Simulation summary

crystal, symmetry, system, method, result, measured
cubic perovskite LaNiO₃, -, -, r2SCAN+U, incompressibility 192 GPa, "LaNiO3 (R-3c): bulk modulus 188 GPa (powder, room-temperature measurement)"
AgPt₂O₆, P-31m, -, r2SCAN, mean atoms-in-molecules (AIM) basin volume for Ag 14.7 Å3; mean atoms-in-molecules (AIM) basin volume for Pt 11.9 Å3; mean atoms-in-molecules (AIM) basin volume for O 11.2 Å3, -
Ag₂Au₈Zn, C2/m, -, r2SCAN, cell volume per atom 17 Å³/atom, -
ThMgGe₂, I4/mmm, -, r2SCAN, Fermi-level DOS projected onto Th 6d orbitals (per eV per Th atom) 0.089; Fermi-level DOS projected onto Th 5f orbitals (per eV per Th atom) 0.064; Fermi-level DOS projected onto Ge 4s orbitals (per eV per Ge atom) 0.008; Fermi-level DOS projected onto Ge 4p orbitals (per eV per Ge atom) 0.081, -
C₁₂H₁₁Br₂HgN₃O₂, P-1, -, r2SCAN+rVV10, N–H nearest-neighbor distance 1.01 Å; C–H nearest-neighbor distance 1.08 Å; C–O nearest-neighbor distance 1.22 Å; C–N nearest-neighbor distance 1.33 Å; Hg–N nearest-neighbor distance 2.45 Å; Hg–Br nearest-neighbor distance 2.49 Å, -
Ba₄P₂O, I4mm, -, r2SCAN+rVV10, ab-plane effective electron mass 0.24 m_0; electron m* (∥ c) 0.88 m_0, -
PaGeSe, I4/mmm, -, HSE06, calculated electronic band gap 0.0 eV, -
V₂Co₂Au, P4/mbm, -, r2SCAN, enthalpy of formation 0.0 eV per atom, -
Sr₄Sb₂O₉, P2₁/c, 121Sb Mössbauer parameters, r2SCAN, mean isomer shift δ with respect to InSb 7.39 mm/s, -
C₅H₄N₂O₅Pb, P2₁/c, -, r2SCAN+rVV10, second-order elastic constant C44 7.6 GPa; second-order elastic constant C55 10.3 GPa; second-order elastic constant C66 27.7 GPa; second-order elastic constant C15 13.0 GPa; second-order elastic constant C25 9.2 GPa; second-order elastic constant C35 1.2 GPa, -
Sc₂Bi, P4/nmm, -, r2SCAN, Fermi-level DOS projected onto Sc 3d orbitals (per eV per Sc atom) 0.86; Fermi-level DOS projected onto Bi 6s orbitals (per eV per Bi atom) 0.004; Fermi-level DOS projected onto Bi 6p orbitals (per eV per Bi atom) 0.055, -
MnNi₂Rh, I-4m2, -, r2SCAN, spectral position of the reflectivity minimum 410 nm; reflectivity at the dip wavelength 62 %, -